First-principles data

Task: estimate the rVV10 result for rhombohedral In4Se3S in R3m (at 0.5 GPa) (remark: without LO-TO splitting).
Answer: maximum zone-center phonon frequency (no LO-TO splitting) 249 cm-1

Task: estimate the DFT (LDA) result for monoclinic OsHBr6 in C2/m.
Answer: largest local spin magnetic moment μ_spin 1.325 μ_B

Task: estimate the SG4 result for monoclinic GaAlS2 in Cm.
Answer: conduction-band effective mass 0.71 m0

Q: What does MACE-MPA-0 (machine-learned potential) give for monoclinic ScLaNa2SeS3 in Pm?
A: The ΔH_f is -1.75 eV per atom.

Q: What does DFT-r2SCAN give for orthorhombic BiFe2SbO8 in Immm (+2.4% uniaxial strain along [100])?
A: The net magnetization is 0.00 Bohr magnetons per atom.

Q: What does optB88-vdW give for tetragonal Pd2SrSiAs in I4mm?
A: The electronic density of states near the Fermi level (within about 0.2 eV) is 0.463 states/eV per atom.

Task: estimate the DFT-r2SCAN result for tetragonal SiGe in P4_322 (-1.2% uniaxial strain along [001]).
Answer: V/N 21.2 Å^3/atom

Q: What does PET-MAD-S 1.6 (machine-learned potential) give for monoclinic LuYH4S4Cl2 in Pm?
A: The G_Hill is 12.38 GPa, the polycrystalline Young's modulus (Hill) is 31.30 GPa, the highest zone-center phonon frequency of the computed cell is 2730 cm-1, the Poisson's ratio from the Hill-averaged bulk and shear moduli is 0.264, the longitudinal sound velocity v_l (polycrystalline) is 3.340 km s⁻¹ and the aggregate shear-wave velocity V_S is 1.890 km s⁻¹.

Q: What does DFT-HSE06 give for cubic ScYF6 in Fm-3m (on the lattice of YGaF6)?
A: The computed minimum direct band gap is 9.809 eV.

Q: What does SevenNet-l3i5 (machine-learned potential) give for tetragonal Ru2BaBP in I4mm (remark: without LO-TO splitting)?
A: The maximum zone-center phonon frequency (no LO-TO splitting) is 555 cm-1.

Task: estimate the vdW-DF-cx result for tetragonal CrN in I4/mmm.
Answer: electronic density of states near the Fermi level (within about 0.4 eV) 0.794 states/eV per atom and largest local spin magnetic moment μ_spin 2.179 μ_B
As measured, CrN (orthorhombic antiferromagnetic, Pnma) has an ordered moment of 2.36 μB (for Cr, neutron diffraction).

Task: estimate the r²SCAN+SOC result for hexagonal InZr2N in P6_3/mmc.
Answer: electronic density of states near the Fermi level (within about 0.2 eV) 0.403 states/eV per atom

Q: What does DFT-PBEsol give for Nb2WMo in Cmm2?
A: The bulk elastic modulus is 236 GPa.

Q: What does DFT-r2SCAN give for cubic FeEu2H6 in Fm-3m (-0.5% biaxial strain in the (001) plane)?
A: The largest local spin magnetic moment μ_spin is 6.792 μ_B, the E(ε) − E(0) is 0.225 meV per atom and the average in-plane stress (tensile positive) is -0.687 GPa.

Q: What does DFT-HSE06 give for TiCu4 in I4/m?
A: The electronic density of states near the Fermi level (within about 0.2 eV) is 0.352 states/eV per atom.

Task: estimate the Buckingham (force field) result for anatase TiO2 in I41/amd (-0.75% uniaxial strain along [100]).
Answer: E(ε) − E(0) 0.807 meV per atom and σ_uniaxial (tensile > 0) -3.058 GPa

Q: What does DFT-r2SCAN give for rhombohedral In2YRbBr6 in R3?
A: The ΔH_f is -1.67 eV per atom.

Q: What does B3PW91 give for K2NiF4-type Ca2SiO4?
A: The computed electronic band gap is 6.42 eV.

Q: What does AM05 give for BaCdGa3 in I-4m2?
A: The electronic density of states near the Fermi level (within about 0.2 eV) is 0.337 states/eV per atom.

Q: What does PET-MAD-S 1.6 (machine-learned potential) give for rock salt GeTe (remark: doubtful: it includes the strain energy of another functional's geometry)?
A: The energy per atom referenced to the R3m structure is 27.50 meV per atom.

Task: estimate the DFT-PBEsol result for rhombohedral Ag3NaK2Sb2 in R-3m.
Answer: single-crystal elastic constant C44 7.08 GPa

Task: estimate the CAM-B3LYP result for rhombohedral Ba3N2 in R-3c.
Answer: V/N 27.1 Å^3/atom

Task: estimate the AM05 result for tetragonal NiPtCa2Ge2 in P-4m2.
Answer: electronic density of states near the Fermi level (within about 0.2 eV) 0.716 states/eV per atom

Q: What does DFT (LDA) give for monoclinic Bi3SbS3Te3 in Pm?
A: The V/N is 28.5 Å^3/atom.